When Ag2YAuCl6 [Fm-3m] is calculated with SevenNet-0 (machine-learned potential), the formation energy is -0.84 eV/atom.
We ran GGA-PBE on Ta₃SiGe₄ [P4̄3m, cubic] and found that its lowest optical-branch frequency at the BZ center (negative for an imaginary mode) is -37.58 cm-1.
When TiHfCN [R3m, rhombohedral] (ε_[0001] = +3.6%, uniaxial) is calculated with MACE-MPA-0 (machine-learned potential), the atomic volume is 11.3 Å³ per atom.
When AgNiAsCl [R3m, rhombohedral] (P = 20 GPa) is calculated with LDA (VWN), the DOS within ~0.2 eV of EF is 0.453 states/eV per atom and the ⟨vF⟩ is 3.915 10⁵ m/s.
When scandium monotelluride [F4̄3m, cubic] is calculated with GGA-PBE (remark: doubtful: it includes the strain energy of another functional's geometry), the energy per atom referenced to the NiAs-type structure is 394.9 meV atom⁻¹.
We ran GFN1-xTB (tight binding) on PbSi₅C₄Ge₂ [P3m1, trigonal] and found that its DOS within ~0.4 eV of EF is 0.354 states/eV per atom.
We ran PBEsol+D3 on ordered Ga₀.₅Al₀.₅N [P3m1, trigonal] (+2% uniaxial deformation along [11̄00], cell otherwise fixed) and found that its theoretical Eg is 2.46 eV.
As measured, CdSe (P63mc) has a shear modulus of 15 GPa (polycrystal, 298 K), a Young's modulus of 50 GPa, a C11 of 74.9 GPa (single crystal, 300 K), a C12 of 46.09 GPa (wurtzite, single crystal, 298 K, adiabatic) and a C13 of 39.3 GPa (single crystal, 298 K). We ran RPBE on wurtzite cadmium(II) selenide [P6₃mc, hexagonal] and found that its shear modulus (VRH average) is 14.78 GPa, its modulus of elasticity (Hill average) is 39.44 GPa, its elastic stiffness coefficient c11 is 60.77 GPa, its elastic stiffness coefficient c12 is 32.28 GPa and its elastic stiffness coefficient c13 is 25.84 GPa.
When tin tetrahydride [Cmcm, orthorhombic] is calculated with DFT-LDA, the atomic volume is 9.9 Å³ per atom.
We ran PBE+U on Os₂FeO₆ [P2₁/c, monoclinic] and found that its atomic volume is 11.0 Å³ per atom.
When Ti₂Pt₃Se₁₀ [P3̄m1, trigonal] ((0001) biaxial strain, ε = -2.4%) is calculated with PBE+D3(BJ), the perpendicular strain ε⊥ along the (0001) normal is 3.261 %.
When Mg₅ZnO₆ [Cm, monoclinic] is calculated with MACE-MPA-0 (machine-learned potential), the formation energy is -2.58 eV/atom.